r2SCAN run on MgCdS2 (Cm) finished: calculated electronic band gap = 2.60 eV
optB88-vdW run on ScRhZn4 (F-43m), W substituting for Sc, 1 in 4 finished: net magnetic moment of the simulation cell (spin only) = 2.935 μ_B, largest single-site spin moment (m_max) = 1.345 μ_B
HSE06 run on Ta4V2C3 (P3m1), neutral V vacancy (site 1 of 2), 36-atom cell finished: density of electronic states g(E) within roughly 0.4 eV on either side of the Fermi level = 0.291 states/eV per atom
SG4 run on ZrCoSi (Pnma), (010) surface, 3.8 Å film (remark: doubtful: it includes the strain energy of another functional's geometry) finished: surface energy γ = 2.66 J/m²
PBEsol run on Cu2 Mg8 Ni5 Pd1 (P2/m) finished: ΔHf = -0.15 eV per atom
optPBE-vdW run on As2 In7 Sb5 (C2/m), neutral Sb on the As site, 42-atom supercell, elemental reference states (remark: doubtful: it includes the strain energy of another functional's geometry) finished: formation energy E_f = 0.34 eV
SevenNet-l3i5 (machine-learned potential) run on Sr2PdIn2Sn4 (I4/mmm) finished: atomic volume = 27.6 Å³ per atom
r2SCAN run on Al1 Ga3 In4 P8 (Cm), neutral Ga monovacancy (site 1 of 2), 32-atom supercell, elemental reference states (remark: doubtful) finished: formation energy E_f = 4.50 eV
r2SCAN run on GaAl6P4As3 (R3m), neutral As vacancy (site 2 of 3), 42-atom cell, from the pure elements finished: formation energy E_f = 4.46 eV
r2SCAN run on La3Pd6Zn2Al (P-3m1), (10-10) surface, 9.8 Å film finished: surface energy γ = 1.09 J/m²
optB88-vdW run on Al2 As6 B1 Ga3 (P3m1), neutral As monovacancy (site 2 of 6), supercell size: 48 atoms (remark: doubtful: the moment doesn't fit the electron count, so bands are partly filled on this k-mesh) finished: calculated HOMO-LUMO gap = 0.000 eV
PBEsol run on Al1 Si1 Ta1, (0001)-oriented slab, roughly 11 Å in thickness, outermost Al sites occupied by Ga finished: average nearest-neighbor distance = 2.611 Å, thickness excluding van der Waals radii = 9.051 Å, first-neighbor distance from a substitutional site to the film's host atoms = 2.683 Å
r2SCAN run on Al1 Fe2 W1 (P4/mmm) finished: unit-cell parameter a = 2.860 Å, cell length c = 5.958 Å, calculated density = 10.99 g/cm3, average nearest-neighbor distance = 2.496 Å, shortest interatomic distance = 2.480 Å
r2SCAN+D3(BJ) run on smirnite (Bi₂TeO₅), P on the Bi site (3-fold site), substitution level 1/8 finished: unit-cell parameter a = 11.63 Å, b lattice parameter = 16.12 Å, cell length c = 5.502 Å, mean distance between the dopant and its 3 nearest neighbours = 1.641 Å, change in average atomic volume = -1.643 %
SevenNet-l3i5 (machine-learned potential) run on Li3 Nb1 O4 (Pmn2₁) finished: atomic volume = 11.8 Å³ per atom [expt.: Li3 Nb1 O4 (C2/m): volume = 9.48 Å³/atom (300 K, diffraction)]
r2SCAN+SOC run on Ag6 Al1 (C2/m), Pt on the Ag site (next to 11 Ag and 1 Al), substitution level 1/24 finished: density of electronic states g(E) within roughly 0.4 eV on either side of the Fermi level = 0.274 states/eV per atom